Crystal; Space group; Method; Volume [Å³/atom]; experimental value
Ga1 La7 O48 Y24; #148; DFT-HSE06; 15.4; -
Ga2S3; P-3m1; r²SCAN+rVV10; 19.1; Ga2S3 (Cc): volume = 21.34 Å³/atom (294 K, diffraction)
hexagonal SrAl2O4; #182; r²SCAN+rVV10; 13.8; SrAl2O4 (P21): volume = 13.71 Å³/atom (diffraction)
Re1 Rh2 Ti3; #123; DFT-r2SCAN; 14.8; -
O5 Pa1 Sb1; #15; DFT-r2SCAN; 14.1; -
Bi2 Co1 Y6; #44; r²SCAN+rVV10; 27.8; -
Nb4SiC3; P63/mmc; DFT-r2SCAN; 12.6; -
Si1 Ta3 Te6; #62; r²SCAN+D4; 26.4; -